We ran CHGNet 0.3.0 (machine-learned potential) on cubic perovskite BaIrO3 and found that its v_L (polycrystal) is 4.880 km/s, its v_t (polycrystal) is 2.008 km/s and its Debye characteristic temperature from elastic data is 283.2 K. In the lab, BaIrO3 (3C) shows a Debye temperature of 335 K (calorimetric, low-temperature specific heat). When inverse perovskite Ba3OPb (space group #221) is calculated with PBEsol, the v_L (polycrystal) is 3.393 km/s, the v_t (polycrystal) is 2.024 km/s and the Debye characteristic temperature from elastic data is 210.1 K. When CCrHfN (space group #123) is calculated with PBEsol, the v_L (polycrystal) is 6.812 km/s, the v_t (polycrystal) is 4.046 km/s and the Debye characteristic temperature from elastic data is 611.5 K. We ran r2SCAN on GeNi (space group #194) and found that its v_L (polycrystal) is 5.380 km/s, its v_t (polycrystal) is 2.665 km/s and its Debye characteristic temperature from elastic data is 371.6 K. When fcc Pd is calculated with GFN1-xTB (tight binding), the v_L (polycrystal) is 3.795 km/s, the v_t (polycrystal) is 0.855 km/s and the Debye characteristic temperature from elastic data is 115.8 K. In experiments on Pd (Fm-3m), the longitudinal speed of sound is 4540 m/s, or 4.54 km/s (fcc, 293 K), the transverse speed of sound is 1900 m/s (fcc) and the Debye temperature is 275 K (fcc, calorimetric, approximate). When ScCo2 (space group Fd-3m) is calculated with PET-OMat-S (machine-learned potential), the v_L (polycrystal) is 5.260 km/s, the v_t (polycrystal) is 2.716 km/s and the Debye characteristic temperature from elastic data is 379.2 K. Measurements on ScCo2 (Fd-3m) find a Debye temperature of 457 K (MgCu2 type, calorimetric, extrapolated to 0 K). We ran SevenNet-0+D3(BJ) (machine-learned potential) on half-Heusler NiSnTi and found that its v_L (polycrystal) is 4.731 km/s, its v_t (polycrystal) is 1.979 km/s and its Debye characteristic temperature from elastic data is 259.8 K. Measurements on NiSnTi (F-43m) find a Debye temperature of 417 K (calorimetric, low-temperature specific heat). We ran SevenNet-l3i5 (machine-learned potential) on GeTi (space group #216) (on the lattice of PbGe) and found that its v_L (polycrystal) is 3.785 km/s, its v_t (polycrystal) is 1.875 km/s and its Debye characteristic temperature from elastic data is 194.4 K. When cuprite Cu2O is calculated with LDA (remark: doubtful), the v_L (polycrystal) is 4.920 km/s, the v_t (polycrystal) is 0.653 km/s and the Debye characteristic temperature from elastic data is 97.01 K. As measured, it has a longitudinal speed of sound of 4.5 km/s (single crystal) and a Debye temperature of 181 K (from elastic constants). When Ga2AlAs3 (space group C2221) is calculated with GFN1-xTB (tight binding), the v_L (polycrystal) is 4.566 km/s, the v_t (polycrystal) is 2.476 km/s and the Debye characteristic temperature from elastic data is 288.4 K. We ran PBEsol on cubic perovskite NbO3Sr and found that its v_L (polycrystal) is 7.264 km/s, its v_t (polycrystal) is 3.906 km/s and its Debye characteristic temperature from elastic data is 552.5 K. We ran PET-MAD-S 1.6 (machine-learned potential) on L12 Pd3Sn and found that its v_L (polycrystal) is 4.265 km/s, its v_t (polycrystal) is 2.182 km/s and its Debye characteristic temperature from elastic data is 288.4 K. We ran SevenNet-l3i5 (machine-learned potential) on Cl6CuK2P (space group #225) and found that its v_L (polycrystal) is 3.794 km/s, its v_t (polycrystal) is 1.345 km/s and its Debye characteristic temperature from elastic data is 156.6 K. We ran EAM (force field) on Au7Pd (space group #225) and found that its v_L (polycrystal) is 3.382 km/s, its v_t (polycrystal) is 1.285 km/s and its Debye characteristic temperature from elastic data is 169.8 K. We ran PET-OMat-S (machine-learned potential) on rock-salt ClRb and found that its v_L (polycrystal) is 3.034 km/s, its v_t (polycrystal) is 1.696 km/s and its Debye characteristic temperature from elastic data is 167.7 K. Measurements on ClRb (Fm-3m) find a longitudinal speed of sound of 3.068 km/s (rock salt, 300 K, Hill average of single-crystal elastic constants, resonance), a transverse speed of sound of 1.657 km/s (NaCl structure, polycrystal, derived from elastic constants and density, VRH average) and a Debye temperature of 162 K (from elastic constants). We ran LAK on β-HgS (space group F-43m) and found that its v_L (polycrystal) is 3.231 km/s, its v_t (polycrystal) is 1.468 km/s and its Debye characteristic temperature from elastic data is 162.9 K. Experiment gives HgS (cinnabar, P3121) a longitudinal speed of sound of 2.4 km/s and a transverse speed of sound of 1.27 km/s. Experiment gives HgS (phase not stated) a Debye temperature of 152 K (calorimetric, extrapolated to 0 K). We ran MACE-MPA-0 (machine-learned potential) on cubic double perovskite Ba2NbO6Y and found that its v_L (polycrystal) is 6.182 km/s, its v_t (polycrystal) is 3.416 km/s and its Debye characteristic temperature from elastic data is 452.8 K. When cubic perovskite PbSnO3 (space group Pm-3m) is calculated with PET-OMAD-S (machine-learned potential), the v_L (polycrystal) is 5.358 km/s, the v_t (polycrystal) is 2.966 km/s and the Debye characteristic temperature from elastic data is 412.9 K. When CdCu2Zr (space group #225) is calculated with MACE-MPA-0 (machine-learned potential), the v_L (polycrystal) is 4.664 km/s, the v_t (polycrystal) is 2.468 km/s and the Debye characteristic temperature from elastic data is 322.1 K. When Ag3BY (space group #221) (on the lattice of YRh3B) is calculated with PET-OMat-S (machine-learned potential), the v_L (polycrystal) is 5.822 km/s, the v_t (polycrystal) is 2.580 km/s and the Debye characteristic temperature from elastic data is 353.1 K. When B1 AsGa (on the lattice of AlAs) is calculated with GFN1-xTB (tight binding), the v_L (polycrystal) is 5.141 km/s, the v_t (polycrystal) is 2.249 km/s and the Debye characteristic temperature from elastic data is 296.6 K. In experiments on unstrained AsGa (F-43m), the longitudinal speed of sound is 5.24 km/s, the transverse speed of sound is 3.35 km/s (single crystal, 300 K, piezoelectrically active shear mode) and the Debye temperature is 362 K (273.2 K, calorimetric). We ran PBE on AlCo2Ir (space group #123) and found that its v_L (polycrystal) is 5.294 km/s, its v_t (polycrystal) is 2.807 km/s and its Debye characteristic temperature from elastic data is 404.9 K. When zinc-blende HgTe is calculated with PBEsol (remark: doubtful), the v_L (polycrystal) is 2.764 km/s, the v_t (polycrystal) is 1.316 km/s and the Debye characteristic temperature from elastic data is 135.3 K. Measurements on it find a longitudinal speed of sound of 2.76 km/s (298 K) and a Debye temperature of 142 K (zinc blende, from elastic constants). When Cu2S (space group Pn-3m) is calculated with revPBE (remark: doubtful), the v_L (polycrystal) is 4.062 km/s, the v_t (polycrystal) is 0.957 km/s and the Debye characteristic temperature from elastic data is 118.4 K. Experiment gives Cu2S (phase not stated) a Debye temperature of 145 K. We ran PET-OMat-S (machine-learned potential) on Mg4N4V (space group #215) and found that its v_L (polycrystal) is 8.651 km/s, its v_t (polycrystal) is 4.992 km/s and its Debye characteristic temperature from elastic data is 712.5 K. When antiperovskite Ca3OSn is calculated with MACE-MPA-0 (machine-learned potential), the v_L (polycrystal) is 5.723 km/s, the v_t (polycrystal) is 3.480 km/s and the Debye characteristic temperature from elastic data is 402.0 K. We ran MACE-MPA-0 (machine-learned potential) on IrO2 (space group Pa-3) and found that its v_L (polycrystal) is 5.885 km/s, its v_t (polycrystal) is 3.139 km/s and its Debye characteristic temperature from elastic data is 481.7 K. We ran r2SCAN on omega-Ti and found that its v_L (polycrystal) is 6.747 km/s, its v_t (polycrystal) is 3.887 km/s and its Debye characteristic temperature from elastic data is 499.6 K. Experimentally, Ti (P63/mmc) has a longitudinal speed of sound of 6.004 km/s (polycrystal, 298 K, ultrasonic), a transverse speed of sound of 3.12 km/s (commercially pure) and a Debye temperature of 430 K (approximate). When PdPtSi (space group #216) is calculated with PET-OMat-S (machine-learned potential), the v_L (polycrystal) is 4.343 km/s, the v_t (polycrystal) is 1.740 km/s and the Debye characteristic temperature from elastic data is 234.4 K. We ran PET-OMat-S (machine-learned potential) on GeRh3 (space group #221) and found that its v_L (polycrystal) is 5.288 km/s, its v_t (polycrystal) is 2.634 km/s and its Debye characteristic temperature from elastic data is 363.6 K. When half-Heusler HfPtGe (space group F-43m) is calculated with PET-MAD-S 1.6+D3(BJ) (machine-learned potential), the v_L (polycrystal) is 4.259 km/s, the v_t (polycrystal) is 2.066 km/s and the Debye characteristic temperature from elastic data is 259.6 K. When O3SiZn (space group #62) is calculated with PBEsol, the v_L (polycrystal) is 9.025 km/s, the v_t (polycrystal) is 5.103 km/s and the Debye characteristic temperature from elastic data is 833.8 K.